DFT results

Experimentally, AgF (Fm-3m) has a formation enthalpy of -48.5 kcal/mol (NaCl type, 298 K). Calculations on rock-salt silver fluoride in Fm-3m with revPBE yield an E_f of -0.90 eV per atom. In the lab, YH2 (Fm-3m) shows a formation enthalpy of -226 kJ/mol. Calculations on fluorite-type yttrium dihydride with revPBE+D3 yield an E_f of -0.77 eV per atom. In experiments on Mo5Si3 (I4/mcm), the formation enthalpy is -285 kJ/mol (298 K). Calculations on tetragonal pentamolybdenum trisilicide with BEEF-vdW, with its ensemble's spread yield an E_f of -0.40 eV per atom. Experiment gives Ir2S3 (Pbcn) a formation enthalpy of -245 kJ/mol (orthorhombic). Calculations on Ir2S3 in Pbcn with r2SCAN+rVV10 yield an E_f of -0.52 eV per atom. With RPBE, we obtain for thallium arsenic selenide (Tl3AsSe3) in R3m (remark: it relaxed far from the starting structure) an E_f of -0.33 eV per atom. Calculations on In3Yb in Pm-3m with vdW-DF-cx yield an E_f of -0.42 eV per atom. When PbB4O7 (Pmn21) is measured, the formation enthalpy is -683 kcal/mol (polycrystal, 298 K, solution calorimetry). With LAK, we obtain for lead tetraborate (PbB4O7) in Pmn21 an E_f of -2.39 eV per atom. Calculations on Ag2KPS4 in I-42m with BLYP yield an E_f of -0.51 eV per atom. In the lab, CoBr2 (P-3m1) shows a formation enthalpy of -220.9 kJ/mol, or -0.7632 eV/atom (C6, 298 K). Calculations on CdI2-type cobalt(II) bromide with MACE-MPA-0 (a learned potential that was trained on PBE), at its own relaxed structure and not DFT's yield an E_f of -0.29 eV per atom. In the lab, CsPbI3 (Pnma) shows a formation enthalpy of -538.9 kJ/mol (solution calorimetry in DMSO). Calculations on γ-cesium lead iodide with r2SCAN, corrected for spin-orbit coupling yield an E_f of -1.14 eV per atom. Experiment gives Bi2S3 (Pnma) a formation enthalpy of -143.1 kJ/mol, or -0.2966 eV/atom (298 K, tabulated standard enthalpy of formation). With PET-OMATPES (a learned potential that was trained on r2SCAN), at its own relaxed structure and not DFT's, we obtain for bismuthinite (bismuth sulfide) in Pnma an E_f of -0.42 eV per atom. As measured, UAl3 (Pm-3m) has a formation enthalpy of -25.2 kcal/mol, or -0.273 eV/atom. With MACE-MPA-0 (a learned potential that was trained on PBE), at its own relaxed structure and not DFT's, we obtain for L12 uranium trialuminide an E_f of -0.12 eV per atom. Calculations on AlNdGe in I41md with revPBE+D3 yield an E_f of -0.72 eV per atom. With AM05, we obtain for LuSi in Cmcm an E_f of -0.87 eV per atom. Calculations on Hg3Cs2S4 in Ibam with HSE06, corrected for spin-orbit coupling yield an E_f of -0.70 eV per atom. Experimentally, Pt3Y (Pm-3m) has a formation enthalpy of -347.6 kJ/mol (direct synthesis calorimetry). Calculations on L12 Pt3Y with revPBE+D3 yield an E_f of -1.00 eV per atom.